Task: estimate the GGA-PBEsol result for Au4In7Sb (space group P-43m).
Answer: atomic volume 23.7 Å3/atom

Q: What does PET-OMat-S (machine-learned potential) give for In3GaP3Sb (space group R3m) (-3% uniaxial strain along [1-100])?
A: The atomic volume is 26.9 Å3/atom.

Q: What does GGA-PBEsol give for caesium bromide (space group P63/mmc, No. 194) (from an initial WZ structure)?
A: The atomic volume is 57.7 Å3/atom.

Task: estimate the DFT-LDA result for ScGeSbTe4 (space group R3m, No. 160).
Answer: atomic volume 28.5 Å3/atom

Q: What does HISS+SOC give for Ba6MgZnS8 (space group R32, No. 155)?
A: The atomic volume is 29.3 Å3/atom.

Task: estimate the optB88-vdW result for Sn2Si2Ge (space group R3m, No. 160).
Answer: atomic volume 27.4 Å3/atom

Task: estimate the optB88-vdW result for CaMg7O8 (space group P3m1, No. 156).
Answer: atomic volume 12.8 Å3/atom

Q: What does GGA-PBEsol give for ScAlN2 (space group R3m, No. 160) (+1% [0001] uniaxial strain)?
A: The atomic volume is 12.4 Å3/atom.

Q: What does GGA-PBEsol give for Si3GeSn2 (space group P3m1) (-2.25% biaxial strain in the (0001) plane)?
A: The atomic volume is 24.2 Å3/atom.

Task: estimate the r²SCAN result for AlAgCu2 (space group P4mm, No. 99).
Answer: atomic volume 13.7 Å3/atom

Task: estimate the HSE result for Be3Zn3TeSe5 (space group Cm).
Answer: atomic volume 21.0 Å3/atom

Task: estimate the r²SCAN result for LiN3 (space group C2/m).
Answer: atomic volume 10.5 Å3/atom

Task: estimate the HSE result for Ag2CdSnS2Se2 (space group Fmm2, No. 42).
Answer: atomic volume 26.5 Å3/atom

Task: estimate the r²SCAN+D3(BJ)-ATM result for LaAgOSe (space group P4/nmm, No. 129) (-1% [001] uniaxial strain).
Answer: atomic volume 19.7 Å3/atom

Q: What does SevenNet-l3i5 (machine-learned potential) give for AlB2P2As (space group I-4m2, No. 119)?
A: The atomic volume is 14.7 Å3/atom.

Q: What does GGA-PBEsol give for LiSi2P3 (space group Imm2, No. 44)?
A: The atomic volume is 18.8 Å3/atom.

Q: What does GGA-PBEsol give for Ge5S2SeTe2 (space group C2/m)?
A: The atomic volume is 22.1 Å3/atom.

Q: What does r²SCAN give for Ca3SnTe4 (space group Pm-3m)?
A: The atomic volume is 32.8 Å3/atom.

Q: What does BLYP+U give for K2CdGeO4 (space group I-4, No. 82) (remark: doubtful: it relaxed to a cell whose proportions differ from the given one's by over 8%)?
A: The atomic volume is 18.5 Å3/atom.

Q: What does GGA-PBEsol give for CsAcS2 (space group R-3m, No. 166)?
A: The atomic volume is 33.8 Å3/atom.

Task: estimate the optB86b-vdW result for Hf2ZrN (space group Cmmm, No. 65).
Answer: atomic volume 17.4 Å3/atom

Q: What does r²SCAN give for Sc2InN3 (space group Immm, No. 71) (biaxial ε∥ = +1.6%, (010) plane)?
A: The atomic volume is 12.1 Å3/atom.

Measurements on Au3Cu (Pm-3m) find a volume of 17.07 Å³/atom (diffraction).
Task: estimate the r²SCAN result for Au3Cu (space group Cmmm).
Answer: atomic volume 16.2 Å3/atom

Q: What does GGA-PBEsol give for LaNiMnGe2 (space group F222, No. 22)?
A: The atomic volume is 17.5 Å3/atom.